DFT results

Within r2SCAN+rVV10, SnGeO2 [P4mm] (-3% biaxial strain in the (001) plane) (remark: without LO-TO splitting) is found to have an ω_max(Γ) of 556 cm-1.
Sr2Ni2Ru2Si3Ge [C2] (+0.75% biaxial strain in the (001) plane) was studied in DFT-PBEsol (remark: without LO-TO splitting), where its ω_max(Γ) equals 407 cm-1.
AsCaCuN [P4/nmm, no. 129] was studied in hybrid DFT (HSE06) (remark: without LO-TO splitting), where its ω_max(Γ) equals 813 cm-1.
Ti2Si3C5 [P3m1] (on the lattice of W2Si3C5) was studied in DFT-PBEsol (remark: without LO-TO splitting), where its ω_max(Γ) equals 797 cm-1.
Within HSEsol, NbNi2Si2 [I4/mmm, no. 139] (using the ZrNi2Si2 cell parameters) (remark: without LO-TO splitting) is found to have an ω_max(Γ) of 517 cm-1.
Within hybrid DFT (HSE06), ordered CuIn0.5Al0.5S2 [I-42m, no. 121] (uniaxially strained by -4.5% along [001]) (remark: without LO-TO splitting) is found to have an ω_max(Γ) of 450 cm-1.
AgO4SbZn [I-4, no. 82] was studied in DFT (r2SCAN) (remark: without LO-TO splitting), where its ω_max(Γ) equals 744 cm-1.
Co6MnSn3Zr2 [Immm, no. 71] was studied in DFT (r2SCAN) (remark: without LO-TO splitting), where its ω_max(Γ) equals 247 cm-1.
Within MACE-MPA-0 (machine-learned potential), Pb2Ge2STe3 [R3m] (remark: without LO-TO splitting) is found to have an ω_max(Γ) of 209 cm-1.
Cu3MoTi4 [P4/mmm, no. 123] was studied in MACE-MPA-0 (machine-learned potential) (remark: without LO-TO splitting), where its ω_max(Γ) equals 234 cm-1.
ordered PbSe0.75Te0.25 [Imm2, no. 44] was studied in MACE-MPA-0 (machine-learned potential) (remark: doubtful: it relaxed to a cell whose proportions differ from the given one's by over 8%; without LO-TO splitting), where its ω_max(Γ) equals 134 cm-1.
Within DFT (r2SCAN), B1 CaO (remark: without LO-TO splitting) is found to have an ω_max(Γ) of 292 cm-1. Measurements on CaO (Fm-3m) find a highest zone-centre phonon of 311 cm⁻¹.
Within DFT-PBEsol, I6LaNa2Rb [R3, no. 146] (remark: without LO-TO splitting) is found to have an ω_max(Γ) of 152 cm-1.
Within DFT-PBEsol, CoIn2Sc3 [P4/mmm, no. 123] (ε_biax = +1.2% in the (110) plane) (remark: without LO-TO splitting) is found to have an ω_max(Γ) of 264 cm-1.
GeI3Tl [R-3, no. 148] (using the TlSnI3 cell parameters) was studied in DFT-PBEsol (remark: without LO-TO splitting), where its ω_max(Γ) equals 152 cm-1.
BaBiO6Pt [P312, no. 149] (uniaxially strained by +0.5% along [11-20]) was studied in DFT-PBEsol (remark: without LO-TO splitting), where its ω_max(Γ) equals 629 cm-1.